Calculated properties

At the r2SCAN+rVV10 level, ordered In0.75Ga0.25Te0.5Se0.5 (P3m1, No. 156) shows a calculated minimum direct band gap of 0.445 eV. According to GW (G₀W₀@PBE), ordered CsBr0.5I0.5 (P4/mmm, No. 123) has a calculated minimum direct band gap of 5.597 eV. At the DFT-PBE level, orthorhombic KNbO3 (uniaxially strained by -2% along [100]) shows a calculated minimum direct band gap of 3.331 eV. According to HSE06@PBE, BaSrNBr (R3m) has a calculated minimum direct band gap of 2.592 eV. At the DFT (LDA) level, ordered CsAuI1.5Cl1.5 (Fmm2, No. 42) shows a calculated minimum direct band gap of 1.063 eV. According to MS2, HfSSe (P3m1, No. 156) ((0001) plane strained biaxially by +1%) has a calculated minimum direct band gap of 1.760 eV. According to PBE+D3(BJ), ordered Mg0.25Zn0.75S0.75Te0.25 (P3m1, No. 156) (uniaxially strained by +1.5% along [11-20]) has a calculated minimum direct band gap of 0.348 eV. According to DFT-PBEsol, a 2D sheet of NbSeI2 (strained -1.2% along both in-plane axes) has a calculated minimum direct band gap of 0.554 eV. At the DFT-PBEsol level, ordered Cd0.5Zn0.5Se0.5Te0.5 (P3m1, No. 156) (uniaxially strained by +0.8% along [11-20]) shows a calculated minimum direct band gap of 0.639 eV. At the DFT-PBE level, ordered TlIn0.5Ga0.5Se2 (I-42m, No. 121) (uniaxially strained by +3% along [001]) shows a calculated minimum direct band gap of 0.794 eV. According to GW (G₀W₀@PBE), rock-salt LiCl (Fm-3m, No. 225) (+1.6% axial strain along [001] at fixed cross-section) has a calculated minimum direct band gap of 8.951 eV. Experimentally, unstrained LiCl (Fm-3m) has a band gap of 9.4 eV. According to GFN1-xTB (tight binding), GeSi7C8 (P3m1) has a calculated minimum direct band gap of 3.217 eV.